Calculated properties

EAM (force field) run on FePt2 in No. 139 finished: volume per atom = 13.5 Å³/atom
GGA-PBEsol run on LuMg8Rb2Sb8Y in No. 12, +2% biaxial strain in the (001) plane finished: longest Mg–neighbour distance in the first coordination sphere = 3.349 Å, relative change in the (001) interplanar spacing = -1.433 %
MACE-MPA-0 (machine-learned potential) run on Al9Ta2Ti in No. 69 finished: bulk elastic modulus = 152 GPa
HSE06@PBE run on SiO2 in Pna21 finished: calculated smallest direct gap = 7.445 eV [experimental value: SiO2 (P42/mnm): optical gap = 8.75 eV (single crystal, 290 K, optical absorption threshold)]